r²SCAN gives GdAgGe (P-62m) a density of 8.86 g/cm³, an energy above competing phases of -61 meV/atom, a cohesive energy of 4.26 eV/atom and a states at Fermi level of 0.10 per eV per atom.

r²SCAN predicts that Ba2CuPdO4 (C2/m) has a largest atomic moment of 0.55 μB, a magnetisation of 0.00 T and a lead of parallel spins over the best other order of -44.7 meV per magnetic atom.

r²SCAN+U gives NaMnPd2O6 (C2) a volume of 13.2 Å³/atom.

r²SCAN gives RaPa2O6 (P4/mmm) a volume of 18.5 Å³/atom.

r²SCAN+rVV10 gives Y2S3 (Fddd) a calculated band gap of 2.10 eV. In experiments on Y2S3 (monoclinic, P21/m), the band gap is 2.58 eV.

r²SCANh gives antifluorite Li2Se a volume of 17.9 Å³/atom. Experiment gives it a volume of 18.05 Å³/atom (diffraction).

r²SCAN+U predicts that Rb2KFeF5 (P-421m) has a density of 3.65 g/cm³ and an energy above competing phases of 20 meV/atom.

r²SCAN fit to orders, mean field gives NaMn2AsSe (I4mm) (transition: Néel) a mean-field Néel temperature by the fit to orders of 1571 K.

r²SCAN+rVV10 predicts that SnBr2 (P21/m) has a density of 4.50 g/cm³ and a cohesive energy of 2.93 eV/atom. In experiments on SnBr2 (Pnma), the density is 4.923 g/cm³ and the cohesive energy is 2.71 eV per atom (heats of formation).

r²SCAN+D3 gives Ca(OH)2·H2O (Pmc21) a formation energy of -1.67 eV/atom.

LDA gives LaPtSn (P63/mmc) a density of 10.85 g/cm³ and a states at Fermi level of 0.52 per eV per atom.

r²SCAN+U predicts that MnOsO4 (P21/c) has a density of 7.98 g/cm³ and a states at Fermi level of 0.238 per eV per atom.

CCSD(T) on pairs of molecules (with Hartree-Fock, MP2 and D4 for the rest) gives CNCl (Pmmn) a lattice energy by CCSD(T) of 43.5 kJ/mol.

r²SCAN+U gives monoclinic TiO (C2/m) a density of 4.77 g/cm³ and an energy above competing phases of 19 meV/atom. When it is measured, the density is 4.93 g/cm³ (α, monoclinic, theoretical density).

r²SCAN+U predicts that CsSrCo4O7 (R3) has a formation energy of -1.53 eV/atom.

an optimally tuned hybrid (PBE-based) gives BPS4 (I-4) a calculated excess of the least direct gap over the band gap, by the optimally tuned hybrid of 0.00 eV, a tuned share of exact exchange at short range of 27.9 % and a spread of the Wannier function that it's tuned on of 2.08 Å².

r²SCAN+rVV10 predicts that SrSm2Se4 (I-42d) has a volume of 25.4 Å³/atom.

HSE06 gives N3S4Br (P21/m) a calculated band gap of 2.05 eV.

r²SCAN predicts that CoBeB (Fmmm) has a volume of 7.8 Å³/atom.

r²SCAN gives CeFeRh6 (P4/mmm) a magnetic moment of 0.00 μB/atom.

LDA predicts that Li3NbO4 (P63/mmc) has a volume of 9.9 Å³/atom. Experimentally, Li3NbO4 (C2/m) has a volume of 9.48 Å³/atom (300 K, diffraction).

r²SCAN+rVV10 predicts that NdInTe2 (R-3m) has a volume of 35.0 Å³/atom.

r²SCAN predicts that RbMn2AsTe (I4mm) has a magnetic moment of 0.00 μB/atom.

GGA-PBE predicts that GeSi2N4 (Fd-3m) has a bulk modulus of 262 GPa.

r²SCAN+rVV10 predicts that LaRuAsO (P4/nmm) has a magnetic moment of 0.00 μB/atom.

r²SCAN predicts that Cs2CoF6 (I4/mmm) has a formation energy of -2.58 eV/atom.

r²SCAN+rVV10 predicts that RbBiGeS4 (P21/c) has a density of 4.36 g/cm³, an energy above competing phases of -15 meV/atom and a cohesive energy of 3.59 eV/atom. When RbBiGeS4 (monoclinic) is measured, the density is 4.287 g/cm³ (153 K, calculated from X-ray cell).

r²SCAN predicts that CeIr2B2 (Fddd) has a density of 12.05 g/cm³, an energy above competing phases of -35 meV/atom, a cohesive energy of 6.95 eV/atom and a states at Fermi level of 0.53 per eV per atom.

r²SCAN+rVV10 gives RbCu2As4 (I4/mmm) a calculated band gap of 0.00 eV.

HSE06 predicts that Cs2YInF6 (Fm-3m) has a calculated band gap of 4.76 eV.

r²SCAN gives U2BeSi (Pmn21) a largest atomic moment of 1.08 μB, a magnetisation of 0.00 T, a size of the spin polarisation at Fermi level of 0.0 % and a lead of parallel spins over the best other order of -35 meV per magnetic atom.

r²SCAN+U predicts that SrCaFe2O5 (Cm) has a formation energy of -2.42 eV/atom.